DFT (r2SCAN) predicts that orthorhombic Cr-Ni-Rh compound CrNiRh [Amm2, orthorhombic] (non-spin-polarized) has a volume of 12 Å³ per atom.
DFT (r2SCAN) gives orthorhombic zirconium titanium beryllium silicide (ZrTi₃Be₃Si₃) [Amm2, orthorhombic] a volume of 14 Å³ per atom.
r2SCAN+rVV10 gives tetragonal thallium barium chloride (Tl₃BaCl₅) [I4/mmm, tetragonal] a volume of 29 Å³ per atom.
DFT (r2SCAN) predicts that Ti4NbO5 [C2/m] has a volume of 11 Å³ per atom.
DFT (r2SCAN) gives tetragonal sodium magnesium nitride (NaMgN) [P4/nmm, tetragonal] a volume of 14 Å³ per atom.
DFT-PBE gives IrF9 [R-3] a volume of 30 Å³ per atom.
DFT (r2SCAN) gives tetragonal Mn-Fe-Co-Al compound Mn₄FeCo₂Al [P4/nmm, tetragonal] a volume of 13 Å³ per atom.
r2SCAN+rVV10 predicts that orthorhombic lanthanum rhodate [Pnma, orthorhombic] has a volume of 12 Å³ per atom. In experiments on it, the volume is 12.43 Å³/atom (294 K, diffraction).
r2SCAN+rVV10 predicts that hexagonal calcium gold antimonide (CaAuSb) [P6₃mc, hexagonal] has a volume of 24 Å³ per atom. Measurements on CaAuSb (P63/mmc) find a volume of 23.85 Å³/atom (diffraction).
DFT-PBE gives cubic Tb-Rh-Zn compound TbRh₂Zn [Fm-3m, cubic] a volume of 17 Å³ per atom.
DFT (r2SCAN) gives Sr7S2Br10 [Pm] a volume of 30 Å³ per atom.
DFT-PBE gives cubic Ca-Pd-Sn compound Ca₂PdSn [Fm-3m, cubic] a volume of 25 Å³ per atom.
DFT-PBE gives triclinic Cs₄EuSi₂Te₆ [P1, triclinic] a volume of 44 Å³ per atom.
DFT-PBE predicts that LuPt2Cu [Fm-3m] has a volume of 17 Å³ per atom.
DFT-PBE predicts that tetragonal titanium niobium antimonide (TiNbSb) [I4/mmm, tetragonal] has a volume of 20 Å³ per atom.
DFT (r2SCAN) gives tetragonal Sc-Au-In compound Sc₂Au₂In [P4/mbm, tetragonal] a volume of 20 Å³ per atom.
DFT (r2SCAN) predicts that Mg2TcH7 [C2/c] has a volume of 8 Å³ per atom.
DFT-PBE gives cubic Lu-Pt-Al compound Lu₄Pt₇Al₆ [Im-3m, cubic] a volume of 18 Å³ per atom.
DFT (r2SCAN) predicts that tetragonal titanium cobalt hydride (TiCoH₅) [P4/mmm, tetragonal] has a volume of 6 Å³ per atom.
DFT-PBE gives EuPt2In [P63/mmc] a volume of 22 Å³ per atom.
r2SCAN+rVV10 gives monoclinic thallium gold iodide (TlAuI₃) [C2/m, monoclinic] a volume of 38 Å³ per atom.
DFT-PBE gives cubic sodium neodymium telluride (NaNdTe₂) [Fd-3m, cubic] a volume of 34 Å³ per atom.
r2SCAN+U predicts that NiTeO3·H2O [Cc] has a volume of 12 Å³ per atom.
DFT (r2SCAN) predicts that hexagonal scandium cobalt silicide (ScCoSi) [P-62m, hexagonal] has a volume of 14 Å³ per atom.